DFT results

compound & symmetry & case & lab value & method & remark & result \\
\hline
Pd5Cs2Se6 & R-3m & - & - & r2SCAN & - & ρ 6.65 g/cm3; signed distance to the hull of all other phases (positive above) 77 meV atom⁻¹; atomization energy per atom 3.49 eV/atom; N(EF) 0.20 per eV per atom \\
ZrPO3N & Ima2 & - & - & r2SCAN+rVV10 & - & formation energy per atom -2.65 eV/atom \\
Zn3Ca5 & I4/mcm & - & - & r2SCAN+rVV10 & - & transport spin polarization (negative if minority spins dominate) 0.0 %; RMS Fermi velocity vF,rms 3.38 10⁵ m/s; lowest Drude plasma frequency in any crystal direction 2.94 eV; ρλ product 18.4 10⁻¹⁶ Ω m²; (ρλ)_min (best transport axis) 17.4 10⁻¹⁶ Ω m²; resistivity–mean free path product along the least favorable axis 20.6 10⁻¹⁶ Ω m² \\
Mg4SrSb2Te2 & R-3m & - & - & optB86b-vdW & - & net magnetization 0.00 μ_B/atom \\
HgCuSBr & Pmma & - & - & HSE06 & - & theoretical bandgap energy 1.87 eV \\
SrPt3B2 & P6/mmm & - & - & r2SCAN & - & theoretical bandgap energy 0.00 eV \\
Al2Pt3Sr & P6/mmm & - & - & PBEsol & - & ρ 11.19 g/cm3; N(EF) 0.24 per eV per atom \\
zinc acetylide (ZnC2) & P-6m2 & - & - & r2SCAN+rVV10, from the optical spectrum & - & plasma frequency ωp of the free electrons 5.04 eV \\
CrCoLi6O4F4 & P2/m & - & - & r2SCAN+U & - & site magnetic moment (max.) 2.39 Bohr magnetons; magnetization 0.00 T; magnetic energy difference ΔE = E_other − EFM (lowest-energy other order) -35 meV per magnetic atom \\
RuMg2Ge & F-43m & - & - & r2SCAN, from the optical spectrum & - & plasma frequency ωp of the free electrons 5.56 eV \\
Nb6BaO16 & Amm2 & - & - & r2SCAN with independent particles and HSE06's gap, at 589 nm & - & birefringence at 589 nm (if below the direct band gap) 0.354; index of refraction at λ = 589 nm (if hν is below the direct bandgap) 2.40 \\
Au2Mg & Cmcm & - & - & r2SCAN & - & net magnetization 0.00 μ_B/atom \\
AgTeSe & P-3m1 & - & - & r2SCAN+rVV10 & - & ρ 7.41 g/cm3; signed distance to the hull of all other phases (positive above) 84 meV atom⁻¹; atomization energy per atom 2.78 eV/atom; N(EF) 0.43 per eV per atom \\
half-Heusler SnCuMg & - & - & - & r2SCAN & - & net magnetization 0.00 μ_B/atom \\
MgCu2GeTe4 & Pmn2_1 & - & - & r2SCAN+rVV10 & - & ρ 5.44 g/cm3; signed distance to the hull of all other phases (positive above) 37 meV atom⁻¹; atomization energy per atom 3.32 eV/atom \\
Sr4H4I3Br & P4mm & - & - & r2SCAN+rVV10 & - & net magnetization 0.00 μ_B/atom \\
Pd3Mn3Si2As & P-62m & - & - & r2SCAN & - & formation energy per atom -0.45 eV/atom \\
magnesium indium selenide (MgIn2Se4) & Imma & - & - & HSE06 & - & theoretical bandgap energy 0.96 eV \\
LiZnAs & P63mc & - & - & r2SCAN & - & net magnetization 0.00 μ_B/atom \\
α-lead(II) fluoride & - & - & formation enthalpy = -677 kJ/mol (orthorhombic) & r2SCAN+rVV10 & - & formation energy per atom -2.59 eV/atom \\
Sn2TeSe & Pmn21 & - & - & r2SCAN with independent particles and G0W0's gap, at 1064 nm & - & birefringence at 1064 nm (if below the direct band gap) 0.494; index of refraction at λ = 1064 nm (if hν is below the direct bandgap) 4.50 \\
thallium(I) arsenate (Tl3AsO4) & P6_3 & - & - & r2SCAN & - & electronic dielectric constant 4.76 \\
Be3Pd2Ni & P-3m1 & - & - & r2SCAN & - & formation energy per atom -0.50 eV/atom \\
NaLi3SiO4 & I4/m & - & - & r2SCAN & - & theoretical bandgap energy 5.31 eV \\
NbO3CN & C2 & - & - & r2SCAN+rVV10 & without LO-TO splitting & ω_max(Γ) 2278 cm⁻¹ \\
PdRhH2 & R-3m & - & - & r2SCAN & - & formation energy per atom 0.00 eV/atom \\
α-sodium aluminate & - & - & NaAlO2 (Pna21): formation enthalpy = -1130 kJ/mol (298 K, thermochemical tables) & HSE06 & - & formation energy per atom -2.63 eV/atom \\
ZnNa2O2 & P2_1/c & - & - & r2SCAN & - & ρ 3.68 g/cm3; signed distance to the hull of all other phases (positive above) -4 meV atom⁻¹; atomization energy per atom 3.40 eV/atom \\
Hf2GeP & P6_3/mmc & - & - & PBEsol & - & resistivity ρ at 300 K 58.1 μΩ cm \\
Li3Ga2 & R-3m & - & - & PBEsol with the coupling to phonons & - & Sommerfeld constant γ 2.94 mJ/(mol K²) \\
elpasolite CoKCs2F6 & - & spin polarisation off & - & r2SCAN+U & - & atomic volume 17.5 Å^3/atom \\
BeCu2SiO4 & C222 & - & - & r2SCAN & - & formation energy per atom -1.96 eV/atom \\